Computed values

Within DFT-PBEsol, BiInO₂ (space group P6₃/mmc) (ε_biax = -3.6% in the (112̄0) plane) is found to have a lowest ω_opt(Γ) (< 0 if imaginary) of 24.08 cm^-1. IrNiSn4 (space group R-3m) was studied in DFT-r2SCAN, where its V/N equals 21 Å³/atom. Co₄MoTi₅ (space group P4/mmm) ((110)-plane biaxial strain: +1.5%, cell clamped out of plane) was studied in r2SCAN+rVV10, where its N(E) within ~0.2 eV of E_F equals 1.012 states/eV per atom, its energy difference ΔE with respect to the unstrained lattice equals 7.730 meV/atom and its mean biaxial stress (tension positive) equals 5.921 GPa. Within DFT-HSE06, BiLu₂AsO₈ (space group C2) is found to have a calculated E_g of 3.1 eV. Hf2N2S (space group P63/mmc) was studied in TASK, where its hole conductivity effective mass (directional harmonic mean) equals 0.459 m_e. Fr2Ag2TiTe4 (space group C222) was studied in DFT-HSE06, where its calculated E_g equals 1.7 eV. Zn₂Pb₃Se₂Te₃ (space group R3m) was studied in TM (remark: doubtful: it includes the strain energy of another functional's geometry), where its enthalpy of formation equals -0.3 eV/atom. When TiO2 (Pbcn) is measured, the band gap is 3.18 eV (powder, nanostructure, valence-loss EELS and UV-VIS diffuse reflectance). Within MVS, α-PbO2-type TiO₂ (ε_biax = -1.5% in the (001) plane) is found to have a calculated E_g of 3.1 eV. Within DFT (LDA), W₃NbSi₈ (space group Pmmm) (remark: doubtful: it includes the strain energy of another functional's geometry) is found to have an enthalpy of formation of -0.5 eV/atom. Within DFT-r2SCAN, RbCsAg4P2 (space group I-4m2) is found to have a calculated E_g of 1.2 eV. Within HISS, LaPdGaZn (space group R3m) is found to have a calculated E_g of 0.0 eV. alpha-PtTi (uniaxial strain ∥ [001]: +1.5%) was studied in DFT-PBEsol, where its lowest ω_opt(Γ) (< 0 if imaginary) equals 67.95 cm^-1. SnCaLa₂O₆ (space group R3̄) was studied in DFT-r2SCAN, where its V/N equals 15 Å³/atom. Within PET-MAD-S 1.6 (machine-learned potential), CdKAs (space group P4/nmm) is found to have a V/N of 28 Å³/atom. Within BEEF-vdW, SnPtSr (space group P4/nmm) is found to have a N(E) within ~0.2 eV of E_F of 0.673 states/eV per atom. Within DFT-PBEsol, PbBi2S4 (space group R-3m) is found to have a calculated minimum direct band gap of 0.742 eV. Within PET-OMat-S (machine-learned potential), In₅N₂As₃ (space group I4̄m2) is found to have a C44 of 36.37 GPa, a ν_H of 0.312, an empirically estimated Vickers hardness of 4.376 GPa, an aggregate compressional wave velocity V_P of 4.246 km s⁻¹, a polycrystalline transverse sound velocity of 2.217 km s⁻¹ and a Debye temperature from elastic constants of 258.6 K. Experiment gives unstrained V2O3 (C2/c) a band gap of 0.6 eV (at an unstated temperature). Within OFR2, karelianite (V₂O₃) (ε_biax = -3.6% in the (101̄0) plane) is found to have a calculated E_g of 0.0 eV. Measurements on unstrained Al2ZnSe4 (I-4) find a band gap of 3.52 eV (13 K, optical energy gap). Al₂ZnSe₄ (space group I4̄2m) (ε_biax = -2% in the (110) plane) was studied in HISS, where its calculated minimum direct band gap equals 3.326 eV, its energy difference ΔE with respect to the unstrained lattice equals 6.925 meV/atom and its mean biaxial stress (tension positive) equals -2.406 GPa. Within DFT-r2SCAN, PbZnP₂ (space group I4̄2d) ((001)-plane biaxial strain: +3%, cell clamped out of plane) (remark: without LO-TO splitting) is found to have a top zone-centre optical mode of 304 cm^-1. Y₂SeH₄ (space group R3̄m) (lattice fixed to that of Y₂SH₄) was studied in DFT-PBEsol, where its calculated E_g equals 0.9 eV. Experiment gives As (R-3m) a volume of 21.30 Å³/atom (4 K, diffraction). Within optPBE-vdW, As (space group P3̄m1) is found to have a V/N of 27 Å³/atom. Li2Ga (space group Cmcm) was studied in LDA (VWN), where its calculated E_g equals 0.0 eV. Within DFT-r2SCAN, Nb₂CaO₅ (space group Pmmn) is found to have a lowest ω_opt(Γ) (< 0 if imaginary) of -115.5 cm^-1. Cd₂MgF₆ (space group P3̄1m) was studied in DFT-r2SCAN, where its static relative permittivity equals 7. Within SOGGA, Pd₃CoSi₈ (space group Cmmm) is found to have an enthalpy of formation of -0.4 eV/atom. Within DFT-PBEsol, YHf2Rh3 (space group P4/mmm) (remark: without LO-TO splitting) is found to have a top zone-centre optical mode of 171 cm^-1. Within DFT (LDA), ordered Na₀.₅Li₀.₅S (space group P6̄m2) (remark: doubtful: this method may have relaxed the cell to another structure than the given one) is found to have a lowest ω_opt(Γ) (< 0 if imaginary) of -89.96 cm^-1. Sn₃O₄ (space group P2₁/c) was studied in TASK, where its calculated minimum direct band gap equals 3.115 eV. WTi (space group Fd-3m) was studied in DFT (LDA), where its N(E) within ~0.2 eV of E_F equals 1.484 states/eV per atom. Within GW (G₀W₀@r2SCAN), AuCa₂As (space group R3m) is found to have a calculated minimum direct band gap of 1.063 eV. Experimentally, MnTiO3 (R-3) has a highest zone-centre phonon of 684 cm⁻¹ (ilmenite, ceramic, 300 K, Raman spectroscopy). pyrophanite (MnTiO₃) (space group R3̄) was studied in DFT-r2SCAN (remark: not the ground state; without LO-TO splitting), where its top zone-centre optical mode equals 662 cm^-1.